Calculated properties

At the MACE-MPA-0 (machine-learned potential) level, trigonal Sc5AlN6 (space group P-3m1, No. 164) shows an elastic constant C44 of 143.2 GPa, a Poisson's ratio (Hill average) of 0.203, a longitudinal speed of sound in a polycrystal of 9.848 km/s, a transverse speed of sound in a polycrystal of 6.011 km/s and an elastic Debye temperature of 888.7 K. At the RPBE level, a two-dimensional structure of ZrSnSe4 (+4.8% in-plane uniaxial strain perpendicular to the shortest lattice vector) (remark: doubtful) shows a work function of 5.84 eV. According to MS2, rhombohedral ordered GeTe0.25Se0.75 (space group R3m, No. 160) has an energy of formation of -0.15 eV per atom. According to DFT (LDA), rhombohedral GeSb2S2Te2 (space group R3m, No. 160) (biaxially strained by +3% in the (0001) plane, cell otherwise fixed) has a hole mass (harmonic mean over directions) of 0.298 m_e, an energy relative to the unstrained cell of 16.90 meV/atom and a mean in-plane stress, positive in tension of 3.399 GPa. At the SCAN level, monoclinic ordered Ga0.25Al0.75N (space group Cc, No. 9) (remark: doubtful: it includes the strain energy of another functional's geometry) shows an energy relative to the Pm order of -0.130 meV/atom. According to DFT-PBE, YCuOS (space group Pmm2) (remark: without LO-TO splitting) has a top optical phonon of 455 cm⁻¹. According to vdW-DF, rhombohedral MnSe (manganese monoselenide) (space group R-3m, No. 166) (biaxially strained by +2% in the (0001) plane, cell otherwise fixed) has a net moment of 0.00 μB per atom. At the MACE-MPA-0+D3(BJ) (machine-learned potential) level, monoclinic ordered Sn0.5Si0.5O2 (space group C2/c, No. 15) shows an energy of formation of -2.19 eV per atom. According to DFT-PBEsol, monoclinic TaWMo2N2 (space group P21/m, No. 11) (uniaxial strain ε = -1.5% along [100]) has a density of states within about 0.4 eV of the Fermi level of 0.324 states/eV per atom and a uniaxial stress, positive in tension of -6.066 GPa. According to GW (G0W0@PBE), Ge3SiO8 (space group R-3) has a calculated band gap of 3.42 eV. According to PBE+U, orthorhombic SrMnSiO4 (space group P212121, No. 19) has a volume of 14.2 Å³ per atom. At the hybrid DFT (HSE06) level, demicheleite-(Cl) (BiSCl) (space group Pnma) (at 3 GPa) shows a calculated band gap of 2.41 eV. Experiment gives BiSCl (SbSI type, Pnma) at ambient pressure a band gap of 1.89 eV. According to SevenNet-0 (machine-learned potential), trigonal InGaAlAs3 (space group P3m1, No. 156) (uniaxial strain ε = +0.75% along [11-20]) has an energy relative to the unstrained cell of 0.284 meV/atom and a uniaxial stress, positive in tension of 0.472 GPa. According to SevenNet-0 (machine-learned potential), CdTe (cadmium(II) telluride) has a volume of 36.4 Å³ per atom. In experiments on CdTe (F-43m), the volume is 34.01 Å³/atom (diffraction). According to SevenNet-0 (machine-learned potential), rhombohedral BiRuO3 (space group R3c, No. 161) (remark: doubtful: it relaxed to a cell whose proportions differ from the given one's by over 8%) has a volume of 13.1 Å³ per atom. According to SevenNet-0 (machine-learned potential), Fe4Co5Ni (space group Cmmm) (remark: doubtful: it relaxed to a cell whose proportions differ from the given one's by over 8%) has a volume of 11.1 Å³ per atom.